orthorhombic Bi1 Li9 Sb2 (Immm) (+1.5% equibiaxial strain in (001), other strain components zero) was studied in evGW@r2SCAN, where its computed direct gap Eg,dir equals 1.405 eV.
Within HSE06, orthorhombic Li1 O4 Tc1 (Cmcm) is found to have an energy at which optical absorption first reaches 10 per micrometre of 5.022 eV, a power reflection coefficient at 589 nm of 10.92 %, a n at 589 nm of 1.987, a k (589 nm) of 0.000, a n at 193 nm of 1.285 and a k (193 nm) of 1.124.
monoclinic Ge5 S2 Se3 Sn1 Te1 (Cm) was studied in PBEsol, where its formation energy per atom equals -0.26 eV atom⁻¹.
rhombohedral Hg1 K4 P2 (R3̄m) (-0.5% (112̄0) biaxial strain) was studied in HSE06@PBE, where its computed direct gap Eg,dir equals 1.686 eV.
Within SevenNet-l3i5+D3(BJ) (machine-learned potential), rhombohedral Ga2 Ge1 O6 Zn1 (R3) (using the ZnIn₂GeO₆ cell parameters) is found to have a B0 of 32 GPa.
Within MACE-MPA-0 (machine-learned potential), rhombohedral Al1 Co1 La2 O6 (R3̄) is found to have a lowest zone-center optical phonon frequency (negative if imaginary) of 38.44 1/cm.
Ca2CrO3I (P4/nmm) was studied in LDA (remark: without LO-TO splitting), where its maximum zone-center phonon frequency (no LO-TO splitting) equals 732 1/cm.
Within LAK, Ti2PSb (P63/mmc) is found to have a mean atomic volume of 18.5 Å³/atom.
trigonal Cl6 Co1 Ni1 (P3̄1m) (ε_[0001] = +3%, uniaxial) was studied in LDA, where its magnetization M equals 0.13 μB per atom.
monoclinic Au4 Hf1 Hg1 (C2/m) was studied in PBEsol, where its average distance from the Hg site to its 10 nearest neighbors equals 2.938 Å.
Within r2SCAN, monoclinic Ca1 Cs2 O4 Sn1 (P2/m) is found to have a hole effective mass (harmonic mean over directions) of 1.261 m₀.
TiZrO4 (C2/m) (+3% uniaxial strain along [001]) was studied in r2SCAN, where its hole effective mass (harmonic mean over directions) equals 2.335 m₀, its median photon energy of the optical transitions equals 7.320 eV, its energy difference ΔE with respect to the unstrained lattice equals 6.151 meV/atom and its applied uniaxial stress (σ > 0 for tension) equals 5.065 GPa.
Within SevenNet-0 (machine-learned potential), tetragonal Ba2 S6 Sn1 Ti1 (P4mm) (remark: doubtful: it relaxed to a cell whose proportions differ from the given one's by over 8%) is found to have a stiffness matrix element C44 of 14.11 GPa, a ν (Hill average) of 0.332, a polycrystalline P-wave velocity of 3.825 km s⁻¹, a transverse wave speed cT in a polycrystalline solid of 1.918 km s⁻¹ and a Debye temperature (elastic) of 213.8 K.
hexagonal La (P6₃/m) was studied in MACE-MPA-0 (machine-learned potential), where its mean atomic volume equals 37.3 Å³/atom. As measured, La (Fm-3m) has a volume of 37.03 Å³/atom (diffraction).
rhombohedral Cu1 F6 Rb1 (R3̄) was studied in PET-MAD-S 1.6 (machine-learned potential) (remark: without LO-TO splitting), where its maximum zone-center phonon frequency (no LO-TO splitting) equals 672 1/cm.
monoclinic C₁₂H₆Se₆ (C2/c) (at 4 GPa) was studied in r2SCAN+D3(BJ), where its lowest zone-center optical phonon frequency (negative if imaginary) equals 52.34 1/cm.
Within PBEsol, tetragonal Ir1 Ni2 Pt1 W2 (P4mm) (using the W₂CoPtNi₂ cell parameters) (remark: doubtful) is found to have a density of electronic states g(E) within roughly 0.2 eV on either side of the Fermi level of 0.927 states/eV per atom.
Within r2SCAN, triclinic Au1 Cl1 I2 K4 (P1̄) is found to have a mean atomic volume of 39.6 Å³/atom.
Sr4Al6O12S (I-43m) was studied in PBEsol, where its B0 equals 87 GPa.
monoclinic O2 Sc1 (C2/m) (+1.2% (001) biaxial strain) was studied in r2SCAN, where its hole effective mass (harmonic mean over directions) equals 1.747 m₀, its energy difference ΔE with respect to the unstrained lattice equals 2.868 meV/atom and its average in-plane normal stress (+ tensile, − compressive) equals 3.552 GPa.
NbMo3SSe7 (P3m1) was studied in HSE06 (remark: doubtful: it includes the strain energy of another functional's geometry), where its formation energy per atom equals -0.78 eV atom⁻¹.
Within PET-OMat-S (machine-learned potential), monoclinic Mo1 Se4 Ti1 (Cm) (remark: doubtful: it includes the strain energy of another functional's geometry) is found to have a formation energy per atom of -0.77 eV atom⁻¹.
Within BEEF-vdW, rhombohedral Bi1 Cs3 Cu1 Rb2 Sb1 (R3m) (at 2 GPa) is found to have a mean atomic volume of 41.0 Å³/atom.
ZnGeO3 (R32) (on the lattice of NiGeO3) was studied in HSE06, where its computed direct gap Eg,dir equals 4.100 eV.